Simulation summary

crystal & space group & system & theory & remark & volume [Å³ per atom] & measured \\
\hline
intermetallic VCu$_{2}$ & Immm & - & BEEF-vdW & - & 13 & - \\
intermetallic Mg$_{2}$ZrAu$_{2}$Ga$_{2}$ & R$\bar{3}$m & - & SCAN+rVV10 & - & 18 & - \\
zirconium germanide (Zr$_{3}$Ge$_{4}$) & Cmcm & ε$_{biax}$ = +2% in the (100) plane & r²SCAN & - & 19 & - \\
barium strontium niobium oxide (Ba$_{3}$SrNb$_{2}$O$_{9}$) & P$\bar{3}$m1 & -1.2% uniaxial deformation along [11$\bar{2}$0] & PBEsol & - & 15 & unstrained Ba3SrNb2O9 (P63/mmc): volume = 16.33 Å³/atom (diffraction) \\
vanadium tin platinum sulfide (VSn$_{2}$PtS$_{8}$) & P$\bar{3}$m1 & spin polarisation off & r2SCAN+rVV10 & - & 21 & - \\
Cr3Ga & Pm-3n & - & r²SCAN & - & 12 & volume = 12.58 Å³/atom (diffraction) \\
Hf2PtSe4Te2 & Cm & - & r2SCAN+D3(BJ) & - & 26 & - \\
K2Au2SeS5 & C2 & - & OFR2 & - & 26 & - \\
magnesium lanthanum iron oxide (MgLa$_{2}$FeO$_{6}$) & C2/m & at 6 GPa & PBEsol & - & 11 & - \\
Ga$_{4}$Al$_{4}$Se$_{7}$S & P3m1 & - & rVV10 & - & 25 & - \\
intermetallic FePdNi$_{6}$ & P4/mmm & - & PET-OMat-S (machine-learned potential) & - & 12 & - \\
Cu$_{2}$CoSiSe$_{4}$ & Pmn2$_{1}$ & - & PBEsol & not the ground state & 20 & - \\